Simulation summary

Crystal	Space group	Case	Method	Remark	Result	expt.
CdCu3O4	P3m1	-	DFT (PBE)	-	unit-cell parameter a 3.267 Å; c-axis length 11.07 Å	-
lanthanum nickel borocarbide	I4/mmm	(100)-oriented surface, 5.6 Å thin film	MACE-MPA-0 (machine-learned potential)	-	surface energy 1.57 J m⁻²	-
NiPt	P-6m2	(11-20)-oriented surface, 8.2 Å thin film	DFT (PBE)	-	N(E) within ~0.2 eV of EF 1.513 states/eV per atom; near-EF spin polarization -63.58 %; largest on-site spin moment 0.907 μ_B	-
CaGe	-	(001) film, approx. thickness 8 Å, Gd instead of the outermost Ca	r2SCAN meta-GGA	-	magnetic moment 1.80 μ_B/atom	-
SnCdTe2	R-3m	(11-20)-oriented surface, 4.4 Å thin film	DFT-LDA	-	surface energy 0.28 J m⁻²	-
β-tin nitride	-	(0001)-oriented surface, 6.9 Å thin film	DFT (PBE)	-	calculated VBM–CBM gap 0.22 eV	bulk Sn3N4 (γ, spinel, Fd-3m): band gap 1.6 eV (direct, approximate)
KSn2Cl5	I4/mcm	-	PET-OMAD-S (machine-learned potential)	-	volume 26.5 Å^3/atom	-
Bi5SbSeTe8	P1	neutral Te-on-Bi antisite (site 4 of 5), 30-atom cell, from the pure elements	r2SCAN+D3(BJ)	doubtful: it includes the strain energy of another functional's geometry	energy of formation 1.24 eV	-
BiSb3O4Br4	-	Sb-site Sn (site 2 of 2) in a sheet, substitution level 1/6	r2SCAN meta-GGA	-	net spin magnetic moment per cell 1 μ_B; largest on-site spin moment 0.165 μ_B	-
Ga6P3As2Sb	P3m1	neutral Ga-on-P antisite defect (site 2 of 3), 36-atom cell, chemical potentials of the pure elements	PET-OMat-S (machine-learned potential)	-	energy of formation 1.79 eV	-
ZrTaC2	R-3m	B substituting for C, 1 in 14	DFT (PBEsol)	-	N(E) within ~0.4 eV of EF 0.280 states/eV per atom	-
iron palladium	R-3m	(11-20)-oriented surface, 8.0 Å thin film	DFT (PBEsol)	-	work function 4.55 eV	-
WMoS2Se2	Cm	Te substituting for S (next to 1 Mo and 2 W), 1 in 12	r2SCAN+D3(BJ)	-	unit-cell parameter a 13.00 Å; b 3.249 Å; c-axis length 5.628 Å; average of the 3 shortest interatomic distances from the doping site 2.694 Å; relative change in volume per atom 2.580 %	-
Al2Cd	I4/mmm	-	r2SCAN meta-GGA	-	N(E) within ~0.4 eV of EF 0.390 states/eV per atom	-
Ge3CSi12	Pm	-	DFT (PBE)	-	N(E) within ~0.4 eV of EF 0.072 states/eV per atom	-
Zr8N5	P-4m2	-	r2SCAN+rVV10	-	N(E) within ~0.4 eV of EF 0.457 states/eV per atom	-
cubic germanium telluride	Fm-3m	-	DFT (PBE)	-	GH 43.33 GPa; E_VRH 101.0 GPa; elastic modulus C11 154.4 GPa; elastic modulus C12 -1.55 GPa; elastic modulus C44 28.61 GPa	GeTe (R3m): shear modulus 20 GPa (resonant ultrasound spectroscopy at room temperature), Young's modulus 50.9 GPa (resonant ultrasound spectroscopy at room temperature)
ordered Mo0.75W0.25O3	P1	-	DFT (PBEsol)	doubtful	calculated VBM–CBM gap 1.61 eV	-
Ti3Sn	Cmcm	(001)-oriented surface, 9.4 Å thin film	DFT (PBEsol)	-	average nearest-neighbor distance 2.751 Å; slab thickness between the outermost nuclei 7.587 Å; shortest nearest-neighbor distance 2.716 Å	-
InGaSSe	R3m	I substituting for S (next to 3 In), 1 in 8	DFT-LDA	doubtful: the moment doesn't fit the electron count, so bands are partly filled on this k-mesh	calculated maximum gap around the Fermi energy 0.462 eV; calculated ε(lowest unoccupied) − ε(highest occupied) 0.000 eV	-
MoGeSi	I4mm	(110)-oriented surface, 11.5 Å thin film	BLYP	-	work function 3.83 eV	-
MnFeNi	P3m1	-	DFT (PBEsol)	-	bulk modulus B0 279 GPa	-
Nb2Se3	P2_1/m	(010)-oriented surface, 3.4 Å thin film	PET-OMAD-S (machine-learned potential)	-	surface energy 0.82 J m⁻²	-
ZnCdNi4O8	F-43m	-	WC	-	magnetic moment 0.28 μ_B/atom	-
Ni3Ti-type HfPt3	-	Hf-site Nb (site 1 of 2), substitution level 1/8	r2SCAN+rVV10	-	ΔE_sub 2.22 eV	-
Al3InPAs3	Pm	-	DFT (PBEsol)	-	formation enthalpy -0.38 eV per atom	-
C15 Laves phase BaPd2	Fd-3m	Cu substituting for Pd, 1 in 16	r2SCAN meta-GGA	-	unit-cell parameter a 8.006 Å; average of the 6 shortest interatomic distances from the doping site 2.744 Å; relative change in volume per atom -0.503 %	-
Cd3SSe2	I-4m2	(100)-oriented surface, 6.5 Å thin film	DFT (PBEsol)	doubtful: it includes the strain energy of another functional's geometry	surface energy 0.39 J m⁻²	-
Ca4P2O	Fmmm	O-site F, (110) biaxial strain ε∥ = +1.5% (ordered-cell indexing), 1 of 5 sublattice sites	DFT-LDA	-	unit-cell parameter a 6.165 Å; b 6.330 Å; c-axis length 14.95 Å; average of the 4 shortest interatomic distances from the doping site 2.254 Å; relative change in volume per atom 0.068 %	-
WAlBi	I4mm	(100)-oriented surface, 7.0 Å thin film	DFT (PBE)	-	N(E) within ~0.2 eV of EF 0.662 states/eV per atom	-
CuSnO2	P4mm	sheet, 3 layers	DFT-LDA	-	cleavage energy Ecl 0.25 J m⁻²	-
BiSbTe3	C2/m	sheet, thickness of 2 layers	PBE+D3(BJ)	-	ionization potential (IP) 4.79 eV	-